crystal, space group, functional, formation enthalpy [eV atom⁻¹], measured
Ca₂LaNbO₆, No. 14, MACE-MPA-0 (machine-learned potential), -3.2, -
SrAl2O4, P21/m, SevenNet-l3i5+D3(BJ) (machine-learned potential), -3.1, "SrAl2O4 (P21): formation enthalpy -2325 kJ/mol (298 K, Barin's thermochemical tables)"